GaSCl [No. 11]
functional: LDA
cell volume per atom: 22.2 Å^3/atom

Sr$_2$La$_2$O$_2$Te$_3$ [No. 12]
functional: HISS
calculated lowest direct bandgap: 2.360 eV
orientationally averaged effective hole mass (harmonic average): 0.382 m_0

Zr$_4$AsC$_2$S [No. 187], lattice parameters set to Zr$_4$AsN$_2$S values
functional: HSE06
calculated band gap: 0.00 eV

LiAgZnIn [No. 216]
functional: PBEsol
minimum optical phonon frequency ω$_{min}$ at the Γ point (imaginary modes negative): 108.1 cm⁻¹

ScNi$_4$In [No. 216]
functional: SCAN
cell volume per atom: 13.1 Å^3/atom

PbSbO$_2$F [No. 11]
functional: PBEsol
electron band mass: 0.58 m_0

BaSi$_2$ [No. 212]
functional: MACE-MPA-0 (machine-learned potential)
cell volume per atom: 25.3 Å^3/atom
measured: BaSi2 (P-3m1): volume = 25.20 Å³/atom (diffraction)

LiZnSBr [No. 156]
functional: LDA
C$_{33}$: 68.81 GPa
C$_{44}$: 10.43 GPa
ν$_H$: 0.347
longitudinal acoustic velocity (polycrystalline average): 4.387 km s⁻¹
polycrystalline transverse sound velocity: 2.121 km s⁻¹
Debye temperature (elastic): 258.1 K

ordered Mg$_{0.25}$Cd$_{0.25}$Zn$_{0.5}$ [No. 139]
functional: PBEsol
basal-plane ρλ: 8.227 10⁻¹⁶ Ω m²
ρλ product along [001]: 7.284 10⁻¹⁶ Ω m²
ν$_H$: 0.397
longitudinal acoustic velocity (polycrystalline average): 3.548 km s⁻¹
polycrystalline transverse sound velocity: 1.468 km s⁻¹
Debye temperature (elastic): 191.1 K

Lu4CS2 [Cmmm]
functional: r2SCAN
calculated band gap: 0.00 eV

MgSnS3 [Pnma]
functional: PBEsol
incompressibility: 69 GPa

Ba2Ag3P [Pmm2]
functional: r2SCAN
density of states N(E) averaged over approximately E$_F$ ± 0.2 eV: 0.406 states/eV per atom
unscreened plasma energy averaged over polarisation directions: 3.185 eV
ρ × λ (directional average): 25.93 10⁻¹⁶ Ω m²